1. CaMn3O6 (R3, rhombohedral): r2SCAN+U highest magnetic moment on any atom 4.04 μB, magnetisation μ_0M 0.54 T, energetic preference for ferromagnetism over the lowest-lying alternative ordering -5 meV per magnetic atom
2. Ru2SnGe2 (P-4c2, tetragonal): r2SCAN meta-GGA net magnetization 0.00 μB/atom
3. LaAcBiI5 (C2/m, monoclinic): r2SCAN+D4 calculated energy band gap 0.94 eV
4. orthorhombic CsPbBr3: r2SCAN meta-GGA volumetric mass density 5.00 g/cc, E_compound − E_competing phases -9 meV per atom, E_coh per atom 3.00 eV atom⁻¹; vs experimental value: density = 4.86 g/cm³ (orthorhombic)
5. CaAgSb (Pnma, orthorhombic): r2SCAN meta-GGA V/N 25.0 Å³ per atom; vs experimental value: volume = 24.75 Å³/atom (diffraction)
6. Mo2FeBe3 (P63/mmc): r2SCAN meta-GGA V/N 11.0 Å³ per atom
7. Sr2NiWO6 (I4/m): r2SCAN+U volumetric mass density 6.94 g/cc; vs experimental value: Sr2NiWO6 (tetragonal double perovskite, I4/m): density = 6.97 g/cm³ (powder, nanostructure, 292 K, X-ray density, nanocrystalline, 49 nm crystallites, XRD Rietveld refinement)
8. FeCl3 (P63/mcm, hexagonal): r2SCAN+U+rVV10 V/N 24.1 Å³ per atom; vs experimental value: FeCl3 (R-3): volume = 23.12 Å³/atom (diffraction)